First-principles data

With SG4, we obtain for NaLi2Zr3Rh3Sn3 [Imm2] a V/N of 16.8 Å3/atom.
With MS1, we obtain for BeCd2O3 [Imm2, no. 44] (-2.4% equibiaxial strain in (001)) a V/N of 12.4 Å3/atom.
With vdW-DF2, we obtain for Cu2Bi2O2SSe [P4mm, no. 99] a V/N of 19.0 Å3/atom.
With CAM-B3LYP, we obtain for HfZr2SiO8 [I-42m, no. 121] a V/N of 10.7 Å3/atom.
Calculations on BaCu2O2 [I41/amd, no. 141] (pressure: 3 GPa) with PBEsol yield a V/N of 15.4 Å3/atom. Experiment gives BaCu2O2 (I41/amd) at ambient pressure a volume of 16.48 Å³/atom (diffraction).
Calculations on AlB2N2P [I-4m2, no. 119] (+1.5% axial strain in the [001] direction) with MS2 yield a V/N of 9.4 Å3/atom.
With LDA, we obtain for MgHfAuZn [F-43m, no. 216] a V/N of 16.7 Å3/atom.
Calculations on CdSnS3 [R-3, no. 148] with LDA yield a V/N of 21.4 Å3/atom.
Calculations on wurtzite gallium arsenide (+1.5% equibiaxial strain in (11-20)) with GFN1-xTB (tight binding) yield a V/N of 24.6 Å3/atom. In the lab, unstrained GaAs (F-43m) shows a volume of 22.59 Å³/atom (diffraction).
With AM05, we obtain for HfNbN2 [P-3m1] a V/N of 10.8 Å3/atom.
With PET-OMAD-S (machine-learned potential), we obtain for Cd3ZnSe4 [I-42m, no. 121] a V/N of 26.6 Å3/atom.
Calculations on Eu2Fe4AsP3 [Amm2] with PBEsol yield a V/N of 14.7 Å3/atom.
With HSE06, we obtain for Cu6AsN [Fm-3m, no. 225] a V/N of 18.6 Å3/atom.
Calculations on zinc blende indium antimonide with PBEsol yield a V/N of 34.7 Å3/atom. Experiment gives it a volume of 33.98 Å³/atom (diffraction).
With PBEsol, we obtain for InAuI2 [C2/m, no. 12] a V/N of 37.7 Å3/atom.
Calculations on Sr3Ga2SnPb [Imm2, no. 44] with r2SCAN yield a V/N of 31.4 Å3/atom.